First-principles data

When MnAu9Ni2 (space group P4/mmm) is calculated with OFR2, the net spin moment is 0.37 μB/atom.
When Co₃Mn₂Si (space group Cmmm) (+1.5% biaxial strain parallel to (001)) is calculated with GGA-PBEsol, the net spin moment is 1.50 μB/atom.
When CsCuBr3 (space group P63/mmc) is calculated with GGA-PBEsol, the net spin moment is 0.12 μB/atom.
When Au₆Co (space group R-3m) is calculated with GGA-PBEsol, the net spin moment is 0.26 μB/atom.
Experiment gives unstrained MnCo2Si (L2_1 full Heusler, Fm-3m) a saturation moment per atom of 1.275 μB. When Heusler MnCo2Si (space group Fm-3m) (+2.4% biaxial strain in the (001) plane, other dimensions held) is calculated with HSE06 hybrid DFT, the net spin moment is 1.28 μB/atom.
We ran GGA-PBEsol on PtFeF₆ (space group R-3) and found that its net spin moment is 0.50 μB/atom.
When Mn₂PbCl₆ (space group P-31m) (-2% uniaxial strain parallel to [0001]) is calculated with GGA-PBEsol, the net spin moment is 1.11 μB/atom.
When Ni₂PtFe₅ (space group I4/mmm) is calculated with AM05, the net spin moment is 1.84 μB/atom.
When Nb₂NiO₆ (space group P4₂/mnm) is calculated with HSE12, the net spin moment is 0.22 μB/atom.
When VO₂ (space group Fm-3m) (lattice parameters set to WO₂ values) is calculated with vdW-DF2, the net spin moment is 0.33 μB/atom.
When GaCr (space group Fd-3m) is calculated with HSE06 hybrid DFT, the net spin moment is 0.00 μB/atom.
When CeAs₅ (space group P2₁/m) is calculated with r2SCAN meta-GGA, the net spin moment is 0.14 μB/atom.
We ran r2SCAN meta-GGA on CrZrHf₂N₄ (space group Pmmm) and found that its net spin moment is 0.36 μB/atom.
When Ca3NiN2O (space group P4/mmm) is calculated with r2SCAN meta-GGA (remark: not the ground state), the net spin moment is 0.29 μB/atom.
When VAg₃Sc₃S₈ (space group R-3m) (lattice parameters set to Sc₃Ag₃VSe₈ values) is calculated with HISS, the net spin moment is 0.07 μB/atom.
We ran rSCAN on TaCo4Ga3 (space group I4/mmm) and found that its net spin moment is 0.33 μB/atom.
We ran v2-sregTM on LiSmS2 (space group P4/mmm) and found that its net spin moment is 1.25 μB/atom.
We ran vdW-DF-cx on Al₃Ag₃Co₂ (space group P4/mmm) (at a pressure of 10 GPa) and found that its net spin moment is 0.06 μB/atom.
When V₅Ge₃ (space group P6₃/mcm) is calculated with GGA-PBEsol, the net spin moment is 0.10 μB/atom.
When Co₂Pt (space group Fd-3m) (moments aligned ↑↑↓↓) is calculated with vdW-DF2, the net spin moment is 0.00 μB/atom.
We ran r2SCAN meta-GGA on Bi₂ZnNi₉ (space group P4/mmm) and found that its net spin moment is 0.08 μB/atom.
When CoScF₆ (space group R-3) is calculated with PBEsol+SOC, the net spin moment is 0.50 μB/atom.
When VPt2S2Se4 (space group P-3m1) (spins ferromagnetic) is calculated with r2SCAN+D3(BJ), the net spin moment is 0.15 μB/atom.
When BiNiO₄ (space group I4₁md) is calculated with HSE06 hybrid DFT, the net spin moment is 0.17 μB/atom.